compound & space group & system & method & remark & volume per atom [Å3/atom] & lab value \\
\hline
TiCo2Al & P4/mmm & -4.5% uniaxial strain along [001] & SevenNet-0 (machine-learned potential) & - & 12.3 & - \\
cubic Hf-Pd compound HfPd & Pm-3m & - & PBEsol & - & 17.6 & - \\
LiInO2 & P41212 & - & PBEsol & - & 13.5 & - \\
tetragonal calcium titanate & P4mm & - & PET-MAD-S 1.6 (machine-learned potential) & doubtful: it relaxed to a cell whose proportions differ from the given one's by over 8% & 11.7 & CaTiO3 (Pnma): volume 11.17 Å³/atom (298 K, diffraction) \\
monoclinic Co-Pt-Ni compound Co2Pt3Ni & C2/m & - & EAM (force field) & - & 12.8 & - \\
cubic boron arsenide & - & - & SevenNet-0 (machine-learned potential) & - & 14.0 & volume 13.63 Å³/atom (diffraction) \\
L12 AuNi3 & - & - & LDA & - & 11.7 & - \\
tetragonal ordered Ba0.5Ca0.5ZrO3 & P4/mmm & - & rigid-ion Morse (force field) & - & 14.4 & - \\
Y3LuO6 & R3 & +3.6% biaxial strain in the (0001) plane & PBE & - & 15.0 & - \\
α-PbO2-type tin dioxide & Pbcn & - & PBEsol & - & 12.0 & SnO2 (P42/mnm): volume 11.97 Å³/atom (diffraction) \\
triclinic SnGeSi4 & P-1 & uniaxial [010] strain of -0.5% & GFN1-xTB (tight binding) & - & 23.7 & - \\
tetragonal Cu2CdHfO4 (copper cadmium hafnium oxide) & I4mm & - & PBEsol & - & 11.9 & - \\